Simulation summary

Experiment gives Li2Ca2Ta3O10 (I4/mmm) a volume of 11.85 Å³/atom (diffraction). Li₂Ca₂Ta₃O₁₀ (I4/mmm) was studied in DFT (r2SCAN), where its cell volume per atom equals 12.0 A^3/atom.

Within optB86b-vdW, Sb₄As₂Se₃ (P3̄m1) is found to have a cell volume per atom of 26.7 A^3/atom.

Within r2SCAN+rVV10, Sn2Te3 (R-3m) is found to have a cell volume per atom of 31.8 A^3/atom.

Within DFT (r2SCAN), Ta₃SiC (Cmcm) is found to have a cell volume per atom of 14.2 A^3/atom.

chalcopyrite CuGaTe₂ was studied in r2SCAN+rVV10, where its cell volume per atom equals 26.9 A^3/atom.

Within DFT (r2SCAN), IrSb₂ (P2₁/c) is found to have a cell volume per atom of 22.4 A^3/atom.

Within DFT (r2SCAN), Pd₄InSi (Pnma) is found to have a cell volume per atom of 15.7 A^3/atom.

Within r2SCAN+rVV10, In₂AlSb₃ (I4̄m2) is found to have a cell volume per atom of 32.7 A^3/atom.